Calculated properties

At the LDA level, Sn5S3Te2 in I4/mmm shows a lattice constant a of 4.211 Å, a lattice constant c of 29.49 Å, a D_calc of 6.001 g/cm3 and a mean NN distance of 2.834 Å.
According to r²SCAN, Cu5IrWTi3 in Amm2 (under 6 GPa) has a lattice constant a of 4.349 Å, a length of lattice vector b of 4.332 Å, a lattice constant c of 14.13 Å, a D_calc of 10.45 g/cm3, a mean NN distance of 2.549 Å and a minimum first-shell distance around Cu of 2.475 Å.
According to PBE+D3(BJ), HfSSe in P3m1 (25% unlike-species pairs, P3m1 ordering) has a lattice constant a of 3.659 Å, a lattice constant c of 23.67 Å, a D_calc of 7.008 g/cm3 and a mean NN distance of 2.590 Å.
At the PBEsol level, tetragonal germanium(IV) sulfide in I-42d shows a lattice constant a of 5.586 Å, a lattice constant c of 9.027 Å, a D_calc of 3.225 g/cm3 and a mean NN distance of 2.237 Å. Experiment gives GeS2 (I-42d) a = 5.48, c = 9.143 Å (diffraction). Experiment gives GeS2 (orthorhombic, Fdd2) a density of 2.942 g/cm³ (287 K).
At the PBE level, Zn2NiPd in P4/mmm shows a lattice constant a of 3.033 Å, a lattice constant c of 5.780 Å, a D_calc of 9.239 g/cm3, a mean NN distance of 2.558 Å, a minimum first-shell distance around Pd of 2.646 Å and a longest Pd bond length in the first coordination shell of 3.033 Å.
At the PBEsol level, CrMoW3N5 in P3m1 (+1% strain applied along the [0001] axis) shows a lattice constant a of 2.816 Å, a lattice constant c of 14.16 Å, a D_calc of 13.14 g/cm3, a mean NN distance of 2.138 Å, a minimum first-shell distance around W of 2.135 Å and a longest W bond length in the first coordination shell of 2.208 Å.
According to PBE, MoReNa2O6 in R-3 has a lattice constant a of 5.490 Å, a lattice constant c of 13.46 Å, a D_calc of 6.015 g/cm3, a mean NN distance of 2.080 Å, a minimum first-shell distance around Re of 1.932 Å and a longest Re bond length in the first coordination shell of 1.932 Å.
According to PBEsol, CuAlAs2P2 in C2 (-1% biaxial strain in the (001) plane) has a lattice constant a of 10.10 Å, a length of lattice vector b of 4.123 Å, a lattice constant c of 6.961 Å, a D_calc of 4.571 g/cm3, a mean NN distance of 2.322 Å and a minimum first-shell distance around As of 2.328 Å.
According to PBE, In6Fe6Er in Immm has a lattice constant a of 5.311 Å, a length of lattice vector b of 9.183 Å and a lattice constant c of 9.272 Å.
According to PBE, PtCo3Si4 in R3 (+2% strain applied along the [0001] axis) has a lattice constant a of 6.372 Å, a lattice constant c of 8.118 Å, a D_calc of 8.449 g/cm3, a mean NN distance of 2.369 Å, a minimum first-shell distance around Pt of 2.430 Å and a longest Pt bond length in the first coordination shell of 2.807 Å.
According to PBE, Sc7CCl12 in R-3 (under 8 GPa) has a lattice constant a of 12.45 Å, a lattice constant c of 8.416 Å, a D_calc of 3.317 g/cm3, a mean NN distance of 2.404 Å and a mean distance between the scandium site and the 6 closest atoms of 2.486 Å.
At the PBE level, rhombohedral BiFeO3 in R3c (-3% biaxial strain in the (0001) plane) (remark: not the ground state) shows a lattice constant a of 5.403 Å, a lattice constant c of 14.11 Å, a D_calc of 8.740 g/cm3, a mean NN distance of 2.035 Å, a minimum first-shell distance around Bi of 2.365 Å and a longest Bi bond length in the first coordination shell of 2.449 Å. As measured, unstrained BiFeO3 (R3c) has a = 5.571, c = 13.872 Å (ceramic, 298 K, XRD Rietveld refinement) and a density of 8.31 g/cm³ (polycrystal, pycnometer).
According to PBE, SnSi3Ge4 in P3m1 has a lattice constant a of 4.048 Å, a lattice constant c of 26.77 Å, a D_calc of 4.313 g/cm3 and a mean NN distance of 2.458 Å.
At the LDA level, Al2CuCo in Cmmm shows a lattice constant a of 4.916 Å, a length of lattice vector b of 8.389 Å, a lattice constant c of 7.943 Å, a D_calc of 5.367 g/cm3 and a mean NN distance of 2.415 Å.
At the PBE level, Rh2Fe3Ca8 in Pm-3m shows a lattice constant a of 7.059 Å.
According to PBEsol, rock-salt yttrium monosulphide in Fm-3m (under 6 GPa) has a lattice constant a of 5.364 Å, a D_calc of 5.205 g/cm3, a mean NN distance of 2.682 Å, a minimum first-shell distance around S of 2.682 Å, a longest S bond length in the first coordination shell of 2.682 Å and a relative volume change of -5.057 %. As measured, YS (Fm-3m) at ambient pressure has a = 5.49 Å and a density of 4.95 g/cm³.
According to PBE, Ni2Pd in Immm (+0.75% strain applied along the [001] axis) has a lattice constant a of 2.652 Å, a length of lattice vector b of 3.548 Å, a lattice constant c of 7.989 Å, a D_calc of 9.888 g/cm3, a mean NN distance of 2.548 Å and a minimum first-shell distance around Pd of 2.600 Å.
At the PBE level, ReSTe in F-43m shows a lattice constant a of 10.18 Å, a D_calc of 8.705 g/cm3, a mean NN distance of 2.508 Å, a minimum first-shell distance around Te of 2.830 Å and a longest Te bond length in the first coordination shell of 2.830 Å. In the lab, it shows a = 10.057 Å (diffraction).
At the PBEsol level, Al3YIn2N6 in Cm (+0.5% (001) biaxial strain) shows a lattice constant a of 12.41 Å, a length of lattice vector b of 3.360 Å, a lattice constant c of 7.807 Å, a D_calc of 5.086 g/cm3, a mean NN distance of 1.963 Å and a minimum first-shell distance around Y of 2.163 Å.
At the PBEsol level, Ni2Co4FeMn in P3m1 shows a lattice constant a of 2.453 Å, a lattice constant c of 15.95 Å, a D_calc of 9.267 g/cm3, a mean NN distance of 2.419 Å, a minimum first-shell distance around Mn of 2.371 Å and a longest Mn bond length in the first coordination shell of 2.453 Å.
According to PBE, InSc2YN4 in R3m (+0.75% (0001) biaxial strain) has a lattice constant a of 3.341 Å, a lattice constant c of 31.88 Å, a D_calc of 5.652 g/cm3, a mean NN distance of 2.320 Å, a minimum first-shell distance around N of 2.274 Å and a longest N bond length in the first coordination shell of 2.394 Å.
According to PBE, Al3GaO6 in R3 (+0.8% (0001) biaxial strain) has a lattice constant a of 4.911 Å, a lattice constant c of 13.19 Å, a D_calc of 4.460 g/cm3, a mean NN distance of 1.896 Å, a minimum first-shell distance around Al of 1.889 Å and a longest Al bond length in the first coordination shell of 2.011 Å.
At the PBE+U level, Tl3Au6Gd2 in R-3c shows a lattice constant a of 8.648 Å and a lattice constant c of 24.30 Å.
According to r²SCAN, BaGa2H2 in P-3m1 has a lattice constant a of 4.514 Å, a lattice constant c of 4.958 Å, a D_calc of 5.292 g/cm3, a minimum first-shell distance around Ba of 2.685 Å and a longest Ba bond length in the first coordination shell of 2.685 Å. In experiments on it, a = 4.529, c = 4.899 Å (diffraction).